Computed values

Pd2Pt4Ge3 (Amm2, no. 38), uniaxial [010] strain of +1% | PBEsol | volume 15 Å³/atom
Cu3CS4 (I-42m, no. 121), uniaxial [001] strain of -1% | PET-MAD-S 1.6 (machine-learned potential) | volume 15 Å³/atom
RhPd3 (C2/m, no. 12) | PET-OMat-S (machine-learned potential) | volume 15 Å³/atom
Mn3Co2 (C2/c) | MEAM (force field) | volume 12 Å³/atom
Cd4MgHgSe4Te2 (Pmm2, no. 25), P = 3 GPa | HSE06 | volume 29 Å³/atom
Sn6S5 (C2/m, no. 12), uniaxial [001] strain of +0.8% | CHGNet 0.3.0 (machine-learned potential) (remark: doubtful: it relaxed to a cell whose proportions differ from the given one's by over 8%) | volume 26 Å³/atom
HfMo5 (Cmmm, no. 65) | SevenNet-l3i5 (machine-learned potential) | volume 17 Å³/atom
Ba2Zn7Al (P-4m2, no. 115) | HSE06 | volume 23 Å³/atom
wurtzite InAs, uniaxial [0001] strain of +1% | rMS-RPBEl | volume 29 Å³/atom [expt.: unstrained InAs (F-43m): volume = 27.79 Å³/atom (diffraction)]
YCuS2 (Pnma, no. 62) | PBEsol | volume 20 Å³/atom [expt.: volume = 21.06 Å³/atom (diffraction)]
MnBiO3 (Pm-3m, no. 221) | LDA | volume 11 Å³/atom
LuAlB2O6 (R-3, no. 148), under biaxial strain of +1.6% in the (0001) plane | MACE-MPA-0 (machine-learned potential) | volume 10 Å³/atom
Ca4Ag3Ge (R-3m, no. 166), P = 4.5 GPa | PBEsol | volume 22 Å³/atom
MnBi2S4 (C2/m), spins alternating (001) planes | PBEsol | volume 22 Å³/atom
Ba4AgAuO6 (Cmcm), at 5 GPa | r2SCAN | volume 17 Å³/atom [expt.: Ba4AgAuO6 (Cmcm) at ambient pressure: volume = 18.22 Å³/atom (diffraction)]
Cd7S5SeTe (R3m) | r2SCAN | volume 22 Å³/atom